First-principles data

When GeO4Si(100) (Cmmm, no. 65) (12.3 Å thin film) is calculated with WC (remark: doubtful: it includes the strain energy of another functional's geometry), the surface energy γ is 1.31 J/m2.
When CaF2-type nickel disilicide(111) (6.3 Å thin film) is calculated with r²SCAN (remark: doubtful: it includes the strain energy of another functional's geometry), the surface energy γ is 1.17 J/m2.
We ran r²SCAN on a neutral Al-on-P antisite in Al2NP (R-3m) (28-atom cell) and found that its mean radial displacement of the defect's first coordination shell (positive outward) is 0.103 Å and its largest displacement magnitude among host-lattice atoms is 0.274 Å.
We ran revPBE on fcc aluminum and found that its electronic density of states near the Fermi level (within about 0.4 eV) is 0.415 states/eV per atom, its Drude ħω_p (rms average over x, y and z) is 12.40 eV and its orientationally averaged ρλ figure of merit is 5.041 10⁻¹⁶ Ω m². Measurements on it find a plasma energy of 15.1 eV (Drude plasma energy) and a product of resistivity and mean free path of 7.6 10⁻¹⁶ Ω m² (single crystal, by Fuchs' model, residual resistivity against thickness).
We ran vdW-DF2 on a neutral zinc vacancy (V_Zn) (site 3 of 3) in Mg2S4SeZn3 (R3m, no. 160) (40-atom cell, μi = μi(pure element)) (remark: doubtful: it includes the strain energy of another functional's geometry) and found that its E_form is 3.75 eV.
We ran PBEsol on CsCl-type MgSc and found that its ΔEf is -0.03 eV/atom.
We ran optB88-vdW on HfS8SnTi2 (C222, no. 21) (remark: doubtful: the gap is so narrow that the bands may be inverted) and found that its reciprocal of the direction-averaged inverse hole effective mass is 0.916 m₀.
We ran PBE on Al3As2Ga3PSb3 (P31m, no. 157) and found that its incompressibility is 57 GPa.
When a (010)-cut slab of CoFe2 (slab thickness ca. 8 Å, Miller indices {110} referred to the underlying cubic lattice) is calculated with PBEsol, the net magnetic moment μ is 2.32 μB per atom.
When Al8Nb3 (C2/m, no. 12) is calculated with LDA (remark: doubtful: it includes the strain energy of another functional's geometry), the ΔEf is -0.33 eV/atom.
When the (10-10) surface of Ti4Al2CN (P-3m1) (10.5 Å film) is calculated with PBE, the ⟨dNN⟩ is 2.244 Å, the z_max − z_min of the slab's atomic positions is 9.280 Å and the closest atom–atom distance is 2.019 Å.
When neutral antisite niobium on the hafnium sublattice (Nb_Hf) in HfN3NbZr (Imm2, no. 44) (supercell of 30 atoms) is calculated with PW91, the electronic density of states near the Fermi level (within about 0.4 eV) is 0.323 states/eV per atom.
When a neutral titanium vacancy (V_Ti) (site 2 of 2) in HfS8Ti2Zr (P3m1, no. 156) (supercell of 36 atoms) is calculated with PBE+D3(BJ), the mean radial displacement of the defect's first coordination shell (positive outward) is -0.194 Å and the largest displacement magnitude among host-lattice atoms is 0.859 Å.
We ran PET-OMat-S (machine-learned potential) on SiSn (P6_3/mmc, no. 194) (remark: doubtful: it relaxed to a cell whose proportions differ from the given one's by over 8%) and found that its average volume per atom is 23.3 Å3/atom.
When phenacite-type germanium nitride is calculated with PBE, the calculated bandgap is 1.86 eV.
We ran PBEsol on V substituting for Ti in TiHfCN (I-4m2) (1 in 8) and found that its electronic density of states near the Fermi level (within about 0.4 eV) is 0.301 states/eV per atom.
We ran PBEsol on Ni2Ge (Pnma) and found that its lattice constant a is 5.047 Å, its lattice constant b is 3.788 Å, its unit cell dimension c is 7.184 Å, its calculated density is 9.191 g/cm^3, its ⟨dNN⟩ is 2.359 Å and its closest atom–atom distance is 2.343 Å.
When CN2Ti3(10-10) (P-3m1, no. 164) (7.8 Å thin film) is calculated with revPBE (remark: doubtful: it includes the strain energy of another functional's geometry), the surface energy γ is 2.97 J/m2.
We ran r²SCAN on a neutral hafnium vacancy (V_Hf) in MoSi2-type CuHf2 (I4/mmm, no. 139) (-1% biaxial (001) strain, 27-atom supercell, Cu-rich conditions) (remark: doubtful: it includes the strain energy of another functional's geometry) and found that its E_form is 3.11 eV.
When niobium iron antimonide(110) (F-43m, no. 216) (8.4 Å thin film) is calculated with r²SCAN (remark: doubtful), the surface energy γ is 2.10 J/m2.
We ran MACE-MPA-0 (machine-learned potential) on a neutral magnesium vacancy (V_Mg) in CaMg3O8 (R-3, no. 148) (24-atom cell, μi = μi(pure element)) and found that its E_form is 6.85 eV.
We ran r²SCAN on the (010) surface of Nb4CN (P21/m) (6.2 Å film) and found that its calculated bandgap is 0.00 eV.
We ran MS2 on dhcp silver(0001) (11.8 Å thin film) and found that its electronic density of states near the Fermi level (within about 0.2 eV) is 0.288 states/eV per atom.
When LiN3Si2 (Cmc2_1, no. 36) is calculated with r²SCAN, the lattice constant a is 9.203 Å, the lattice constant b is 5.280 Å, the unit cell dimension c is 4.775 Å, the calculated density is 3.009 g/cm^3, the ⟨dNN⟩ is 1.767 Å and the closest atom–atom distance is 1.678 Å. In experiments on LiN3Si2 (Cmc21), a = 9.213, b = 5.298, c = 4.78 Å (293 K, powder XRD, on the paper's own axes).